Formula & Symmetry & System & Functional & Result & observed \\
\hline
HfTaNb$_{4}$ & C2/m & - & r2SCAN & density of electronic states at ε$_{F}$ 1.58 per eV per atom & - \\
Ba3Pd3Zn & C2/m & - & r2SCAN & average Bader volume per Ba atom 29.0 Å^3; average Bader volume per Pd atom 30.6 Å^3; average Bader volume per Zn atom 18.6 Å^3 & - \\
Ti$_{2}$CrCoIr$_{2}$Ga$_{2}$ & P-4m2 & - & r2SCAN & opaque-surface solar absorptance α$_{sol}$ 50 %; VLT (10 nm film) 19 %; bandwidth of hyperbolic dispersion 0.00 eV; mean imaginary part of the interband dielectric function from 800 to 2500 nm 19 & - \\
Bi2Ga4O9 & Pbam & - & r2SCAN shifted to the HSE06 gap & static refractive index n(0) 2.02; high-frequency relative permittivity 4.09; refractive index at a wavelength of 589 nm 2.07; Δn (long-wavelength limit) 0.030; birefringence at 589 nm 0.031; Abbe number (ν$_{d}$) 28 & refractive index 2.172 (at 580 nm, greatest principal value, prism method) \\
PbIn$_{2}$NpBr$_{8}$ & P2/m & 237Np Mössbauer effect & r2SCAN & Np Mössbauer shift δ (w.r.t. NpAl$_{2}$) 1 mm/s & - \\
BaSrPdAg & Amm2 & - & r2SCAN & elastic modulus c$_{44}$ 16.2 GPa; elastic modulus c$_{55}$ 20.3 GPa; elastic modulus c$_{66}$ 19.6 GPa & - \\
EuSbBS$_{4}$ & Pnma & - & r2SCAN & E$_{hull}$ 4 meV/atom; cohesive energy per atom 4.26 eV per atom; mass density 4.21 g/cm3; formation enthalpy with spin-orbit coupling -1.005 eV per atom & - \\
Ni$_{4}$SnSe$_{8}$ & F-43m & - & r2SCAN & N(E$_{F}$) including spin-orbit coupling 0.48 per eV per atom & - \\
Nb$_{2}$RuAu & I4/mmm & 99Ru Mössbauer effect & r2SCAN & Ru Mössbauer shift δ (w.r.t. Ru metal) -0.13 mm/s; Ru quadrupole interaction eQV_zz -0.12 mm/s; main component V$_{zz}$ of the EFG tensor at Ru -1.59 ×10²¹ V/m²; asymmetry parameter of the electric field gradient at Ru 0.00 & - \\
CaAg$_{4}$Al$_{8}$ & I4/mmm & - & r2SCAN & main component V$_{zz}$ of the EFG tensor at Ca 0.11 ×10²¹ V/m²; asymmetry parameter of the electric field gradient at Ca 0.00; abs(C$_{Q}$) for Ca 0.104 MHz; highest-frequency Ca NQR line 0.022 MHz; main component V$_{zz}$ of the EFG tensor at Ag -1.44 ×10²¹ V/m²; asymmetry parameter of the electric field gradient at Ag 0.80 & - \\
KNaAl$_{2}$H$_{8}$ & R-3m & - & r2SCAN & minimum aluminum–hydrogen bond distance d$_{min}$ 1.62 Å; minimum sodium–hydrogen bond distance d$_{min}$ 2.36 Å; minimum potassium–hydrogen bond distance d$_{min}$ 2.70 Å & - \\
Ti6IrGa & Pm-3 & - & r2SCAN & average spin moment m$_{s}$ per Ti site including the moments it induces 0.61 μ_B & - \\